Compound  Space group  System  experiment  Method  Remark  Cell volume per atom [A^3/atom]
SnGe₂SiO₈  C2/m  -  -  DFT-r2SCAN  -  10
La₂MnAlO₆  P4/mmm  P = 16 GPa  -  DFT-PBEsol  -  10
HfMo3N4  P-3m1  -3% biaxial strain in the (0001) plane  -  DFT-PBE  -  10
Nb₄SSe₇  P3m1  -  -  GFN1-xTB (tight binding)  -  17
CsCl-type LaZn  Pm-3m  -  volume = 26.37 Å³/atom (diffraction)  DFT-r2SCAN  -  26
WSeTe  P-6m2  -0.5% biaxial strain in the (0001) plane  -  rev-vdW-DF2  -  23
BaSrMnSnO₆  P3m1  -  -  PBE+U  -  15
AgAl  P-6m2  +1% biaxial strain in the (0001) plane  unstrained AgAl (R-3m): volume = 17.18 Å³/atom (diffraction)  EAM (force field)  doubtful: it relaxed to a cell whose proportions differ from the given one's by over 8%  17
Sn₂Ge₃Se₅  C2/m  biaxially strained by +1% in the (001) plane  -  rev-vdW-DF2  -  26
Co₂ZrSi₂  I4/mmm  biaxially strained by -3% in the (110) plane  -  DFT-PBE  -  13
LuPtCu₄  F4̄3m  -  -  DFT-PBE  -  14
TiSiO₄  I4₁md  -  -  rigid-ion Morse (force field)  -  9